{"compound": "NbMnNi2", "space_group": "#139", "system": "parallel spins", "method": "HSE06", "calculated band gap [eV]": 0.00}
{"compound": "Pt3In2", "space_group": "P63/mmc", "system": "+5.4% shear strain between [0001] and [11-20]", "method": "r2SCAN", "calculated band gap [eV]": 0.00, "lab value": "unstrained Pt3In2 (P63/mmc): band gap 0 eV (a metal, no gap)"}
{"compound": "NaGeO", "space_group": "#139", "method": "MVS", "calculated band gap [eV]": 0.00}
{"compound": "SrNiRuGe2", "space_group": "I-4m2", "system": "+0.8% biaxial strain in the (100) plane", "method": "vdW-DF-cx", "calculated band gap [eV]": 0.00}
{"compound": "HgZn2Te3", "space_group": "#8", "system": "atomic ordering with Cm symmetry", "method": "HSE06", "calculated band gap [eV]": 1.24}
{"compound": "BaTiAs2O8", "space_group": "#147", "system": "(0001) biaxial strain, ε_∥ = +4.5%, ε_⊥ = 0", "method": "HSE06", "calculated band gap [eV]": 4.35}
{"compound": "Nb4Zn3", "space_group": "P6/mmm", "method": "r2SCAN", "calculated band gap [eV]": 0.00}
{"compound": "BaAgN", "space_group": "#15", "system": "under uniaxial strain of +2.4% in the [010] direction, other dimensions fixed", "method": "PBEsol", "calculated band gap [eV]": 0.34}
{"compound": "Sc2OsCu", "space_group": "#123", "method": "HSEsol", "calculated band gap [eV]": 0.00}
{"compound": "Mo2SSe2Te", "space_group": "P3m1", "system": "+2% biaxial strain in the (0001) plane", "method": "HSE06", "calculated band gap [eV]": 0.51}
{"compound": "Se", "space_group": "#12", "method": "r2SCAN+D3(BJ)+SOC", "calculated band gap [eV]": 0.00, "lab value": "Se (grey selenium): band gap 1.8 eV (300 K)"}
{"compound": "FeSeO", "space_group": "#14", "system": "-1.2% biaxial strain parallel to (100)", "method": "HSE06", "calculated band gap [eV]": 3.00}
{"compound": "Y2SnTe4", "space_group": "Cm", "system": "at 2 GPa", "method": "LDA", "calculated band gap [eV]": 0.50}
{"compound": "SrTe3", "space_group": "#113", "system": "under an applied pressure of 2 GPa", "method": "HSE06", "calculated band gap [eV]": 1.15}
{"compound": "Sc2NbB6", "space_group": "#191", "method": "SCAN+rVV10", "calculated band gap [eV]": 0.00}
{"compound": "Mg4Nb2O9", "space_group": "#176", "method": "r2SCANh", "calculated band gap [eV]": 5.44}
{"compound": "CaScSb2", "space_group": "I4/mmm", "system": "+1.2% biaxial strain in the (001) plane", "method": "r2SCAN+rVV10", "calculated band gap [eV]": 0.00}
{"compound": "Al4CN2Se", "space_group": "#121", "method": "r2SCAN", "calculated band gap [eV]": 0.86}
{"compound": "PdPtLiZn", "space_group": "#139", "system": "lattice fixed to that of PdPtAuZn", "method": "vdW-DF2", "calculated band gap [eV]": 0.00}
{"compound": "NpGa3", "space_group": "#123", "method": "HSEsol", "remark": "not the ground state", "calculated band gap [eV]": 0.00}
{"compound": "Pb2Hg2SeTe3", "space_group": "Cm", "method": "HSE06", "calculated band gap [eV]": 0.53}
{"compound": "In7P4As3", "space_group": "#160", "system": "R3m site ordering, fraction of unlike pairs = 43%", "method": "PBEsol", "remark": "doubtful: the gap is so narrow that the bands may be crossed or inverted", "calculated band gap [eV]": 0.06}
{"compound": "IrGa", "space_group": "#194", "method": "HSE03", "calculated band gap [eV]": 0.00}
{"compound": "Ag4SrCS", "space_group": "#187", "system": "lattice fixed to that of Na4SrCS", "method": "HSEsol", "calculated band gap [eV]": 0.00}